First-principles data

Crystal & Space group & System & Method & Result & expt. \\
\hline
orthorhombic Ca5Ga2As6 & #55 & at a pressure of 0.5 GPa & MACE-MPA-0 (machine-learned potential) & average volume per atom 24 A^3/atom & Ca5Ga2As6 (Pbam) at ambient pressure: volume = 23.90 Å³/atom (diffraction) \\
monoclinic ordered TiW0.5Mo0.5C2 & #12 & - & PBE & DOS near E_F (about ±0.2 eV) 0.337 states/eV per atom & - \\
CuSbI4 & P2/m & - & PBEsol+D3 & calculated minimum direct band gap 0.509 eV & - \\
monoclinic ordered Ge0.5Si0.5O2 & #4 & +1.5% [100] uniaxial strain & r2SCAN & elastic strain energy 0.220 meV/atom; axial stress under uniaxial loading (tensile positive) 0.694 GPa & - \\
příbramite (CuSbSe2) & - & under biaxial strain of +3% in the (001) plane, other dimensions fixed & PBEsol & calculated minimum direct band gap 0.384 eV & - \\
monoclinic TaNbSe3 & #11 & -3% [010] uniaxial strain & PBE & length of lattice vector a 6.679 Å; lattice constant b 3.330 Å; lattice constant c 9.341 Å; ρ_calc 8.411 g/cc; nearest-neighbor distance averaged over all atoms 2.582 Å; d_min(Ta–first shell) 2.535 Å & - \\
hexagonal Zn2Sc2O5 & #194 & - & SevenNet-0 (machine-learned potential) & heat of formation -2.6 eV/atom & - \\
Sr2HfRuO6 & I4/m & +2.4% uniaxial strain along [110], other dimensions held & revPBE & DOS near E_F (about ±0.2 eV) 0.286 states/eV per atom; degree of spin polarisation around E_F -98.82 %; maximum local spin moment 1.351 Bohr magnetons & - \\
Li2SnN2 & P-3m1 & +1% uniaxial strain along [0001] & AM05 & calculated E_gap 2.1 eV & - \\
cubic Sc2Sn2O7 & #227 & - & LDA & calculated E_gap 2.9 eV & - \\
Li2TaVO6 & R3 & on the lattice of Li2TaNbO6 & revPBE & calculated E_gap 2.4 eV & - \\
magnesite (MgCO3) & R-3c & - & PBE0@PBE & calculated minimum direct band gap 8.422 eV & - \\
orthorhombic In2AlAs3 & #44 & - & PBEsol & calculated minimum direct band gap 0.291 eV & - \\
orthorhombic MnFe2CoNi8 & #25 & +2.4% [010] uniaxial strain & PBE & net magnetization 1.3 μB/atom & - \\
NbN & I41md & - & r2SCAN & average volume per atom 11 A^3/atom & NbN (Fm-3m): volume = 10.47 Å³/atom (diffraction) \\
HfTe2 & - & sheet, +1% biaxial strain in its plane & PBE & nearest-neighbor distance averaged over all atoms 2.908 Å; vertical distance between the top and bottom atoms 3.499 Å; d_min(Hf–first shell) 2.908 Å; largest Hf–ligand distance in the first coordination shell 2.908 Å & - \\
rhombohedral ordered MgS0.5Te0.5 & #160 & - & RPBE & electron band mass 0.24 m_0 & - \\
monoclinic CrVPt2Cd2 & #8 & - & PBE & DOS near E_F (about ±0.4 eV) 0.900 states/eV per atom; maximum local spin moment 3.352 Bohr magnetons & - \\
trigonal AuGa & #156 & - & LDA & DOS near E_F (about ±0.4 eV) 0.320 states/eV per atom & - \\
Dion–Jacobson layered perovskite CsLaNb2O7 & - & uniaxial [100] strain of +2%, laterally clamped & RPBE & calculated minimum direct band gap 1.808 eV & - \\
hexagonal ordered Na0.5Li0.5Te & #194 & in the unit cell of NaLiSe2 & optB88-vdW & calculated minimum direct band gap 0.584 eV & - \\
monoclinic LaYAl2O6 & #6 & - & PBE & first-shell ⟨d⟩ at the Al site 2.057 Å & - \\
tetragonal TlInTe2 & - & - & SevenNet-l3i5 (machine-learned potential) & average volume per atom 35 A^3/atom & volume = 32.38 Å³/atom (diffraction) \\
rock salt InAs & - & - & PET-OMat-S (machine-learned potential) & G_VRH 17.97 GPa; aggregate Young's modulus Y (VRH) 49.30 GPa; E − E_ZB 200.2 meV/atom; Hill-averaged Poisson ratio 0.372; longitudinal sound speed in the polycrystalline material 3.645 km s⁻¹; isotropic aggregate V_S 1.646 km s⁻¹ & InAs (F-43m): shear modulus = 29.5 GPa (isotropic average of measured elastic constants), Young's modulus = 74 GPa, Poisson's ratio = 0.3, longitudinal speed of sound = 4.35 km/s, transverse speed of sound = 2.35 km/s \\
orthorhombic ordered Sn0.375Si0.125Ge0.5 & #38 & +1.6% [001] uniaxial strain & PET-OMAD-S (machine-learned potential) & average volume per atom 27 A^3/atom & - \\
rhombohedral ordered Ga0.6Al0.4P & #160 & - & r2SCAN & average volume per atom 20 A^3/atom & - \\
rhombohedral ordered Hf0.5Ti0.5C & #166 & under biaxial strain of -2.25% in the (0001) plane, other dimensions fixed & PET-OMat-S (machine-learned potential) & elastic strain energy 21.85 meV/atom; average in-plane stress (tensile positive) -14.53 GPa & - \\
monoclinic Co2NiCu & #8 & - & PBEsol & heat of formation 0.1 eV/atom & - \\
ZrSSe & - & ultrathin sheet & HSE06@PBE & calculated E_gap 1.5 eV & - \\
rhombohedral IrPt & #166 & - & PBEsol & average volume per atom 14 A^3/atom & - \\
cubic CaTiO3 & - & - & PBE & calculated minimum direct band gap 2.347 eV & CaTiO3 (orthorhombic perovskite, Pnma): smallest direct gap = 3.5 eV (Gamma-Gamma, approximate) \\
zinc blende ScN & - & - & GW (G0W0 from LDA) & calculated minimum direct band gap 3.583 eV & ScN (rock-salt, Fm-3m): smallest direct gap = 2.1 eV \\